{"compound": "TlGe2Sb", "space_group": "I-42d, No. 122", "method": "PBEsol", "volume [Å3/atom]": 30}
{"compound": "scheelite-type strontium molybdate(VI)", "method": "r2SCAN+D3(BJ)-ATM", "volume [Å3/atom]": 14, "experiment": "volume 14.55 Å³/atom (diffraction)"}
{"compound": "SrThCl6", "space_group": "R-3, No. 148", "method": "PBEsol", "volume [Å3/atom]": 32}
{"compound": "Y6Ge3Se2S", "space_group": "C2/m", "method": "PBEsol", "volume [Å3/atom]": 24}